1. orthorhombic barium titanium niobium oxide Ba2TiNbO6 (Cmmm), P_{O} defect (next to 2 Ti), substitution level 1/18: PBE density of states within about 0.4 eV of the Fermi level 0.182 states/eV per atom
2. tetragonal Cu (I4/mmm), neutral Va_{Cu} defect, -0.8% biaxial (001) strain, 27-atom supercell, elemental reference states: EAM (force field) formation energy 1.25 eV [measured: Cu (fcc, Fm-3m): vacancy formation energy = 1.27 eV (monovacancy, quenching)]
3. Ir2GeSi (Pmm2): r2SCAN volume 14.2 Å³/atom
4. rhombohedral molybdenum tungsten nitride MoW2N3 (R32), neutral B_{i} defect, 24 atoms per supercell, pure elements as reference: LDA (remark: doubtful: it includes the strain energy of another functional's geometry) formation energy 2.87 eV
5. tetragonal BiSb3O4Br4 (I4mm): LDA volume 19.1 Å³/atom
6. tetragonal WGeSi (I4mm), (100) face, d_slab = 8.1 Å: optB86b-vdW work function 5.03 eV
7. corundum-type In2O3 (R-3c), (10-11) surface, 6.9 Å film: PBE electron affinity 6.22 eV [measured: In2O3 (Ia-3): electron affinity = 4.45 eV]
8. trigonal CuInP2Se6 (P-31c), atomically thin sheet, 2-layer: PBE+D3(BJ) mean distance to the nearest neighbour 2.280 Å, height between the outermost atoms 10.09 Å, mean spacing of the layers 6.409 Å
9. trigonal Li2FCl (P3m1), (11-20) face, d_slab = 7.1 Å: r2SCAN0+D4 calculated band gap 8.07 eV
10. rock-salt ScS (Fm-3m), (110) face, d_slab = 9.1 Å: LDA work function 3.34 eV
11. trigonal strontium calcium fluoride SrCa2F6 (P-3m1), (10-10) face, d_slab = 13.6 Å: PBEsol electron affinity 1.29 eV
12. monoclinic In2GaAl3P3As3 (Cm), (010) face, d_slab = 18.2 Å: WC (remark: doubtful: it includes the strain energy of another functional's geometry) surface energy 0.81 J/m2
13. alpha-GeTe, (11-20) face, d_slab = 8.4 Å: RPBE electron affinity 3.94 eV [measured: GeTe (R3m): electron affinity = 4.2 eV (2e+20 carriers per cm³, from Al-Al2O3-GeTe junction, tunnelling)]
14. rock-salt NaCl (Fm-3m), (110) surface, 8.1 Å film: MS2 ionization potential 6.59 eV [measured: NaCl (Fm-3m): ionisation energy = 9 eV]
15. orthorhombic titanium niobium phosphide TiNbP2 (Imm2), (100) face, d_slab = 8.3 Å: PBE mean distance to the nearest neighbour 2.452 Å, distance between the film's outermost nuclei 6.559 Å, shortest distance between two atoms 2.386 Å
16. hexagonal ordered CdS0.5Se0.5 (P6_3mc), (10-10) face, d_slab = 11.0 Å: HSE06@PBE ionization potential 6.20 eV
17. tetragonal sodium copper oxide NaCuO (I4/mmm), Ni_{Cu} defect, substitution level 1/12: PW91 (remark: doubtful) net spin moment of the cell 1 μB
18. monoclinic ordered Hf0.5Zr0.5O2 (P2_1/m), (010) face, d_slab = 7.1 Å: PBE calculated smallest direct gap 3.629 eV
19. anti-CdI2-type Ti2O (P-3m1), (10-11) face, d_slab = 11.4 Å: PBE work function 3.47 eV
20. monoclinic MgSc2GeO6 (P2_1/c), (010) face, d_slab = 5.3 Å: r2SCAN ionization potential 6.58 eV
21. orthorhombic PtNi2Al3 intermetallic (Cmmm), (100) face, d_slab = 8.3 Å: PBEsol surface energy 1.56 J/m2
22. bcc W: PBEsol volume 15.7 Å³/atom [measured: volume = 15.85 Å³/atom (diffraction)]
23. rhombohedral lanthanum hafnium oxide La4Hf3O12 (R-3): PBEsol formation energy -3.61 eV/atom
24. anti-PbCl2-type Cs2Se, (001) face, d_slab = 21.4 Å: LDA calculated smallest direct gap 1.573 eV
25. cubic CrFeCoZn intermetallic (F-43m), (110) face, d_slab = 4.1 Å: LDA density of states within about 0.2 eV of the Fermi level 1.289 states/eV per atom, spin polarisation near the Fermi level 14.76 %, largest spin moment on one atom 2.742 μB
26. trigonal In2BAs3 (P3m1), with +3% equibiaxial strain parallel to (0001) in the ordered crystal's frame: PBE lattice constant a 4.190 Å, lattice constant c 9.995 Å
27. alpha-TiBr3: r2SCAN density of states within about 0.4 eV of the Fermi level 0.658 states/eV per atom, spin polarisation near the Fermi level 99.92 %, largest spin moment on one atom 0.845 μB
28. rhombohedral manganese cobalt sulfide MnCoS2 (R-3m), (11-20) face, d_slab = 6.8 Å: PBEsol (remark: doubtful) surface energy 0.56 J/m2
29. CaMnSi (P4/nmm), (100) surface, 7.9 Å film: PBE density of states within about 0.2 eV of the Fermi level 0.578 states/eV per atom, spin polarisation near the Fermi level 5.92 %, largest spin moment on one atom 2.667 μB
30. CdHgZnTe3 (P3m1): MACE-MPA-0 (machine-learned potential) formation energy -0.37 eV/atom
31. hexagonal gallium sulfide GaS (P-6m2), atomically thin sheet, 4-layer: PBE+D3(BJ) cleavage energy 0.29 J/m2
32. monoclinic indium gallium aluminum nitride In2GaAl3N6 (Cm), C_{N} defect (next to 3 Al and 1 In), substitution level 1/18: PBEsol substitution energy 4.37 eV